Computed values

1. La2PdNiCu (P21/m, no. 11), (010) facet, 14.5 Å film: HSEsol work function 3.07 eV
2. MgZn5O6 (C2/m, no. 12): MACE-MPA-0 (machine-learned potential) bulk modulus 176 GPa
3. MgSc2SnO6 (P-3m1), (10-10) surface, 11.6 Å film: HSE surface energy 0.70 J/m²
4. TiAuAl (F-43m, no. 216), tantalum substitutional on titanium, 1 in 8: HSE (remark: doubtful: it includes the strain energy of another functional's geometry) substitution energy 1.63 eV
5. ordered Sc0.125Ga0.625Al0.25N (Cm, no. 8), iron substitutional on gallium (site 5 of 5), 1 in 10: mBEEF calculated widest gap near the Fermi level 1.528 eV, calculated gap between filled and empty levels 1.528 eV
6. In8N3As5 (I-4m2, no. 119), selenium substitutional on arsenic (site 1 of 2), 1 in 10: SOGGA density of states within about 0.4 eV of the Fermi level 0.148 states/eV per atom
7. AgAl5 (P3m1, no. 156), neutral aluminum self-interstitial, 48-atom cell, Al-rich: r2SCAN+SOC (remark: doubtful: it includes the strain energy of another functional's geometry) defect formation energy 2.31 eV
8. ordered Ba0.2Sr0.8O (C2/m, no. 12): HSE calculated widest gap near the Fermi level 4.404 eV, calculated gap between filled and empty levels 4.404 eV
9. Cs2TlRuF6 (Fm-3m), (110) surface, 9.8 Å film: HSE calculated band gap 2.02 eV
10. Cr23C6 (Fm-3m, no. 225), vanadium substitutional on chromium (12-fold site), 1 in 23: GGA-PBEsol density of states within about 0.4 eV of the Fermi level 0.841 states/eV per atom
11. ordered In0.5Ga0.5S0.25Se0.75 (P3m1, no. 156), neutral selenium monovacancy (site 5 of 6), 48-atom cell, from the pure elements: r2SCAN+D3(BJ) defect formation energy 3.43 eV
12. Sc4Hf4CoIr3Cu4 (P-43m, no. 215): BEEF-vdW (remark: doubtful: it includes the strain energy of another functional's geometry) energy of mixing from ScHfIrCu and ScHfCoCu in the F-43m structure 0.902 meV/atom
13. BeZnS2 (Pmn21), (100) surface, 10.8 Å film: HSE surface energy 0.47 J/m²
14. SrCaCu2O4 (I4/mmm): DFT-LDA volume 11.9 Å³ per atom
15. ordered ScRu2Ga0.5Al0.5 (P4/mmm, no. 123): r²SCAN volume 14.8 Å³ per atom
16. ordered WSe1.5Te0.5 (P-6m2, no. 187), neutral tellurium-on-selenium antisite defect (site 1 of 3), 36-atom cell: HSE calculated widest gap near the Fermi level 1.162 eV, calculated gap between filled and empty levels 1.162 eV
17. CoCrFeO4 (Imma, no. 74), neutral chromium monovacancy, 28-atom cell: HISS (remark: not the ground state) largest spin moment on one atom 4.076 μB
18. Hf2TiSe4Te2 (C2/m), sheet, 1 layer: rev-vdW-DF2 (remark: doubtful) work function 5.12 eV
19. AgGaTe2 (R3m), (11-20) surface, 11.1 Å film: PBEsol+D3 ionization potential 4.83 eV
20. In2SeS (Pmn21), sheet, 1 layer: HSE06+D3 mean distance to the nearest neighbour 2.550 Å, height between the outermost atoms 5.396 Å, lattice constant a 3.944 Å, lattice constant b 6.827 Å
21. Mg2Au9 (C2/m): MS1 (remark: doubtful: it includes the strain energy of another functional's geometry) energy of formation -0.35 eV per atom
22. fergusonite LaNbO4 (C2/c), (110) surface, 4.9 Å film: HSE calculated smallest direct gap 5.769 eV [experiment: bulk LaNbO4 (monoclinic fergusonite, C2/c): band gap 4.35 eV (powder, UV-vis diffuse reflectance)]
23. BaCu2GeSe4 (P3121, no. 152): r²SCAN energy of formation -0.85 eV per atom
24. RbY2TlS4 (P-6m2), (11-20) surface, 6.0 Å film: HSE mean distance to the nearest neighbour 2.739 Å, distance between the film's outermost nuclei 5.547 Å, shortest distance between two atoms 2.569 Å